Relaxed structures from a DFT study of AlP (F-43m) with Sn on 1.56% of the Al sites (3.8×10²⁰ cm⁻³); periodic array of neutral dopants, at the undoped r2SCAN lattice

They can include metastable forms, forms that only their symmetry keeps from distorting, and reference structures, such as a clean host or a free molecule. Many lattices were held, and may come from another functional.

A doped cell (63 Al, 64 P and 1 Sn atoms), relaxed in r2SCAN on the undoped crystal's lattice:
128
Lattice="0 10.9567 10.9567 10.9567 0 10.9567 10.9567 10.9567 0" pbc="T T T"
Sn 0 0 0
P 1.446 1.446 1.446
P 4.117 4.117 1.377
P 6.839 6.839 1.377
P 9.51 9.51 1.446
P 4.117 1.377 4.117
P 1.377 4.117 4.117
P 6.848 4.109 4.109
P 4.109 6.848 4.109
P 9.58 6.839 4.117
P 6.839 9.58 4.117
P 12.326 9.587 4.115
P 9.587 12.326 4.115
Al 5.478 5.478 5.478
Al 8.218 8.218 5.486
Al 10.957 10.957 5.487
Al 13.695 13.695 5.486
P 6.839 1.377 6.839
P 4.109 4.109 6.848
P 9.58 4.117 6.839
P 1.377 6.839 6.839
P 6.848 6.848 6.848
P 12.326 6.848 6.848
P 4.117 9.58 6.839
P 15.065 9.588 6.848
P 6.848 12.326 6.848
P 9.588 15.065 6.848
P 9.588 9.588 6.85
P 12.326 12.326 6.85
Al 8.218 5.486 8.218
Al 5.486 8.218 8.218
Al 10.958 8.219 8.219
Al 8.219 10.958 8.219
Al 13.694 10.955 8.219
Al 10.955 13.694 8.219
Al 16.427 13.695 8.218
Al 13.695 16.427 8.218
P 9.51 1.446 9.51
P 1.446 9.51 9.51
P 6.839 4.117 9.58
P 12.326 4.115 9.587
P 4.117 6.839 9.58
P 15.065 6.848 9.588
P 9.588 6.85 9.588
P 6.85 9.588 9.588
P 12.326 9.587 9.587
P 17.798 9.587 9.587
P 4.115 12.326 9.587
P 9.587 12.326 9.587
P 15.063 12.326 9.588
P 6.848 15.065 9.588
P 12.326 15.063 9.588
P 9.587 17.798 9.587
Al 10.957 5.487 10.957
Al 8.219 8.219 10.958
Al 13.694 8.219 10.955
Al 5.487 10.957 10.957
Al 10.957 10.957 10.957
Al 16.426 10.957 10.957
Al 8.219 13.694 10.955
Al 13.694 13.694 10.958
Al 19.139 13.732 10.979
Al 10.957 16.426 10.957
Al 16.435 16.435 10.961
Al 13.732 19.139 10.979
P 9.587 4.115 12.326
P 6.848 6.848 12.326
P 12.326 6.85 12.326
P 4.115 9.587 12.326
P 9.587 9.587 12.326
P 15.063 9.588 12.326
P 6.85 12.326 12.326
P 12.326 12.326 12.326
P 17.798 12.327 12.327
P 9.588 15.063 12.326
P 15.065 15.065 12.326
P 12.327 17.798 12.327
Al 13.695 5.486 13.695
Al 10.955 8.219 13.694
Al 16.427 8.218 13.695
Al 8.219 10.955 13.694
Al 13.694 10.958 13.694
Al 19.139 10.979 13.732
Al 5.486 13.695 13.695
Al 10.958 13.694 13.694
Al 16.43 13.7 13.7
Al 21.891 13.732 13.732
Al 8.218 16.427 13.695
Al 13.7 16.43 13.7
Al 19.17 16.44 13.7
Al 10.979 19.139 13.732
Al 16.44 19.17 13.7
Al 13.732 21.891 13.732
P 9.588 6.848 15.065
P 6.848 9.588 15.065
P 12.326 9.588 15.063
P 9.588 12.326 15.063
P 15.065 12.326 15.065
P 12.326 15.065 15.065
P 17.804 15.066 15.066
P 15.066 17.804 15.066
Al 13.695 8.218 16.427
Al 10.957 10.957 16.426
Al 16.435 10.961 16.435
Al 8.218 13.695 16.427
Al 13.7 13.7 16.43
Al 19.17 13.7 16.44
Al 10.961 16.435 16.435
Al 16.435 16.435 16.435
Al 21.909 16.435 16.435
Al 13.7 19.17 16.44
Al 19.17 19.17 16.43
Al 16.435 21.909 16.435
P 9.587 9.587 17.798
P 12.327 12.327 17.798
P 15.066 15.066 17.804
P 17.804 17.804 17.804
Al 13.732 10.979 19.139
Al 10.979 13.732 19.139
Al 21.891 19.139 19.139
Al 19.139 21.891 19.139
Al 16.44 13.7 19.17
Al 13.7 16.44 19.17
Al 19.17 16.43 19.17
Al 16.43 19.17 19.17
Al 13.732 13.732 21.891
Al 16.435 16.435 21.909
Al 19.139 19.139 21.891
